Simulation summary

At the r2SCAN+D3(BJ) level, beta-MgCl2 in P-3m1 shows a V/N of 21.8 A^3/atom. As measured, it has a volume of 22.68 Å³/atom (diffraction).
At the HISS+SOC level, Ag<sub>2</sub>Ga<sub>2</sub>STe<sub>3</sub> in C2 (under an applied pressure of 3 GPa) shows a V/N of 26.6 A^3/atom.
According to BEEF-vdW, ZnSnAsSb in R3m has a V/N of 30.1 A^3/atom.
According to rVV10, Pt3TeS4Se in R3 has a V/N of 20.8 A^3/atom.
At the MACE-MPA-0+D3(BJ) (machine-learned potential) level, BaSr<sub>2</sub>Zr<sub>3</sub>O<sub>9</sub> in P4/mmm shows a V/N of 14.8 A^3/atom.
According to r2SCAN, Fe7Ni in R-3m has a V/N of 11.6 A^3/atom.
At the SevenNet-l3i5 (machine-learned potential) level, CdSiP2 in I-42d (+2% biaxial strain in the (100) plane) shows a V/N of 22.0 A^3/atom.
According to r2SCAN, V<sub>6</sub>AlSb in Pm-3 has a V/N of 14.3 A^3/atom.
At the PBEsol level, Mg<sub>2</sub>Pt<sub>6</sub>C in Fm-3m shows a V/N of 14.4 A^3/atom.
According to PBEsol, Ag<sub>2</sub>Al<sub>2</sub>Se<sub>3</sub>S in C2 has a V/N of 23.1 A^3/atom.
At the BEEF-vdW level, Ba2Au4ZnGaIn2 in C222 shows a V/N of 26.5 A^3/atom.
At the r2SCAN level, Na2In2Se3Te in C2 shows a V/N of 32.1 A^3/atom.